Within revPBE, SrCuSb (space group P6_3/mmc) (-1% uniaxial strain along [0001]) is found to have a V/N of 27.3 Å³ per atom.

LiTi2O4 spinel was studied in MACE-MPA-0 (machine-learned potential), where its V/N equals 10.7 Å³ per atom. When it is measured, the volume is 10.55 Å³/atom (diffraction).

Within PBEsol, TiRuTe (space group F-43m) is found to have a V/N of 18.7 Å³ per atom.

Within PBEsol, Li5SbO5 (space group C2/m) is found to have a V/N of 9.7 Å³ per atom. In the lab, Li5SbO5 (C2/m) shows a volume of 9.64 Å³/atom (diffraction).